Within r²SCAN, ordered Ba0.5Ca0.5H2 (P4/nmm) is found to have an E_f of -0.63 eV/atom.
AgMgZnAlO4 (Pc) was studied in r²SCAN, where its E_f equals -2.17 eV/atom.
K15Sc7Ir8O30 (C2/m) was studied in HSE06, where its E_f equals -1.85 eV/atom.
Within r2SCAN+rVV10, ZnLiRbS2 (I-4m2) is found to have an E_f of -1.33 eV/atom.
Mn3V2O8 (P4332) was studied in r2SCAN+U, where its E_f equals -2.29 eV/atom.
MoCrGaO6 (P42nm) was studied in r2SCAN+U, where its E_f equals -2.08 eV/atom.
Within r²SCAN, Na4Pt3Bi2 (P-62m) is found to have an E_f of -0.34 eV/atom.
Within r²SCAN, ZrZn3 (Fm-3m) is found to have an E_f of -0.18 eV/atom.
Within r²SCAN, SnHfO4 (Pmmm) is found to have an E_f of -2.81 eV/atom.
Within r²SCAN, double perovskite ZrMgLa2O6 is found to have an E_f of -3.60 eV/atom.
lithiated spinel VLiO2 was studied in r²SCAN, where its E_f equals -2.54 eV/atom.
Within r²SCAN, Na3SeF (P4/mbm) is found to have an E_f of -1.94 eV/atom.
Within r2SCAN+U, V3GaFe2O12 (P-1) is found to have an E_f of -2.13 eV/atom.
Within HSE06+D3, Sm2Mg2NiCuBi4 (R3m) is found to have an E_f of -0.63 eV/atom.
Pt2RhCr2 (I4/mmm) was studied in r²SCAN, where its E_f equals -0.32 eV/atom.
Experimentally, CuSe (P63/mmc) has a formation enthalpy of -39.5 kJ/mol, or -0.2047 eV/atom (powder, 298.15 K, calorimetry). CuSe (P-3m1) was studied in r²SCAN, where its E_f equals -0.21 eV/atom.